DFT results

Crystal & Symmetry & Theory & V/N [A^3/atom] & observed \\
\hline
Bi2Te2S & R-3m & PBE+D3(BJ) & 30.5 & volume 32.29 Å³/atom (diffraction) \\
MnBi$_{2}$Se$_{2}$Te$_{2}$ & R$\bar{3}$m, rhombohedral & CHGNet 0.3.0+D3(BJ) (machine-learned potential) & 27.6 & - \\
KHF$_{2}$ & I4/mcm, tetragonal & DFT-LDA & 12.1 & volume 13.68 Å³/atom (diffraction) \\
SrPbTi2O6 & P4/mmm & r2SCAN meta-GGA & 12.1 & - \\
ordered Sn$_{0.75}$Si$_{0.25}$ & P1, triclinic & DFT (PBEsol) & 27.2 & - \\
Ga$_{3}$AlP$_{3}$Sb & Cm, monoclinic & DFT (PBE) & 23.0 & - \\
Ti$_{2}$HfCN$_{2}$ & P$\bar{3}$m1, trigonal & r2SCAN meta-GGA & 10.5 & - \\
ScGa$_{2}$AlO$_{6}$ & R3, rhombohedral & TPSS & 10.0 & - \\
Na$_{3}$CuI$_{4}$ & P$\bar{4}$3m, cubic & PBE+D3 & 38.6 & - \\
zincblende Si$_{0.5}$Sn$_{0.5}$ & - & GFN1-xTB (tight binding) & 27.4 & - \\
GaAlTeO6 & P-421m & DFT (PBE) & 10.4 & - \\
Zn$_{4}$SO$_{3}$ & P$\bar{4}$3m, cubic & DFT-LDA & 13.0 & - \\
ScGaAlN$_{3}$ & Imm2, orthorhombic & PET-OMat-S (machine-learned potential) & 10.0 & - \\
AsI$_{3}$ & R$\bar{3}$, rhombohedral & MACE-MPA-0+D3(BJ) (machine-learned potential) & 35.6 & volume 40.19 Å³/atom (diffraction) \\
Sc$_{2}$CN & P4/mmm, tetragonal & r2SCAN meta-GGA & 12.1 & - \\
CaZrS$_{3}$ & Pnma, orthorhombic & PET-OMat-S+D3(BJ) (machine-learned potential) & 20.9 & - \\